According to DSH, Ruddlesden-Popper strontium orthotitanate in I4/mmm ((110) in-plane biaxial strain of +1.5%) has a computed band gap of 4.67 eV. In the lab, Sr2TiO4 (I4/mmm) shows an optical gap of 3.46 eV (from a Tauc plot for an indirect gap, at an unstated temperature, by diffuse reflectance, on a powder).

According to TM, ZnMoN2 in P63/mmc (-1.5% biaxial strain in the (10-10) plane) has a mean atomic volume of 9.6 A^3/atom.

According to r2SCAN, Ru2Rh4In5Ga in I4mm (+1% uniaxial strain along [110]) has a mean atomic volume of 16.0 A^3/atom.

At the PET-MAD-S 1.6 (machine-learned potential) level, AlGa4P4Sb in R3m (remark: without LO-TO splitting) shows an ω_max(Γ) of 413 cm⁻¹.

At the HSE06 level, TiPdAu2 intermetallic in Pmmn shows a density of states within about 0.2 eV of the Fermi energy of 0.411 states/eV per atom.

At the HSE06 level, β-BaZrP2O8 shows an E_form of -2.98 eV/atom.

At the r2SCAN level, the barium titanium oxide Ba3Ti2O7 in Fmm2 (remark: without LO-TO splitting) shows an ω_max(Γ) of 616 cm⁻¹.

At the PBEsol level, Ni4Au intermetallic in R-3m (at 8 GPa) shows a lowest zone-center optical phonon frequency (negative if imaginary) of 62.98 cm⁻¹.